Computed values

r2SCAN meta-GGA run on Cs2AgVS4 (space group Fddd) finished: enthalpy of formation = -1.17 eV/atom
B3LYP run on LaRh (space group Cmcm) finished: enthalpy of formation = -1.06 eV/atom; vs experiment: formation enthalpy = -113 kJ/mol, or -0.584 eV/atom (298 K, high temperature calorimetry)
PBE+D3 run on tetragonal LaOCl (space group P4/nmm) finished: enthalpy of formation = -3.29 eV/atom; vs experiment: formation enthalpy = -993.7 kJ/mol (powder, 298 K)
BEEF-vdW, with its ensemble's spread run on LBO (LiB3O5) (space group Pna2_1) finished: enthalpy of formation = -2.41 eV/atom; vs experiment: formation enthalpy = -2335.9 kJ/mol (orthorhombic, 298 K)
DFT (PBE) run on RbAuCl4 (space group C2/c) finished: enthalpy of formation = -0.98 eV/atom; vs experiment: formation enthalpy = -614 kJ/mol (isoperibol solution calorimetry)
vdW-DF-cx run on zircon-type LuVO4 finished: enthalpy of formation = -3.08 eV/atom
BEEF-vdW run on CdI2-type TiCl2 (space group P-3m1) finished: enthalpy of formation = -1.57 eV/atom; vs experiment: formation enthalpy = -123.2 kcal/mol (CdI2 type, 298 K)
vdW-DF3-opt2 run on ThSi2 (space group P6/mmm) finished: enthalpy of formation = -0.62 eV/atom; vs experiment: formation enthalpy = -0.6015 eV/atom (hexagonal, 298 K)
PBE+D3 run on YNiC2 (space group Amm2) finished: enthalpy of formation = -0.38 eV/atom
PBE+D3 run on D03 Fe3Ga finished: enthalpy of formation = -0.12 eV/atom
revPBE+D3 run on pyrite-type SiAs2 finished: enthalpy of formation = -0.05 eV/atom; vs experiment: SiAs2 (Pbam): formation enthalpy = -11.1 kJ/mol, or -0.03835 eV/atom (298 K, direct synthesis drop calorimetry)
LAK run on AlB2-type HfB2 finished: enthalpy of formation = -1.03 eV/atom; vs experiment: formation enthalpy = -336.6 kJ/mol (hexagonal, 298 K)